DFT results

1. potassium hexachloromanganate(IV) (K2MnCl6) [Fm-3m, #225]: DFT-HSE06 V/N 26 Å³ per atom [experimental value: volume 24.92 Å³/atom (diffraction)]
2. ScGaHfO5 [Pnma]: DFT-r2SCAN V/N 11 Å³ per atom
3. NiMgLaN3 [Pmmn, #59]: DFT-r2SCAN V/N 14 Å³ per atom
4. PdY2As2 [P6_3/mmc, #194]: DFT-r2SCAN V/N 22 Å³ per atom
5. MoScAgO5 [Pca2_1, #29]: DFT-r2SCAN V/N 13 Å³ per atom
6. Al5FeVNb [I4mm, #107]: DFT-r2SCAN V/N 15 Å³ per atom
7. Cr4Sb2P3 [C2/m, #12]: r2SCAN+rVV10 V/N 17 Å³ per atom
8. RuCaO5 [P-1, #2]: DFT-r2SCAN V/N 14 Å³ per atom